montroydite (HgO)
functional: rev-vdW-DF2
volume per atom: 16.9 Å3/atom
expt.: volume 16.07 Å³/atom (diffraction)

KSrMnO4 (P212121, no. 19)
functional: r²SCAN+U
volume per atom: 15.1 Å3/atom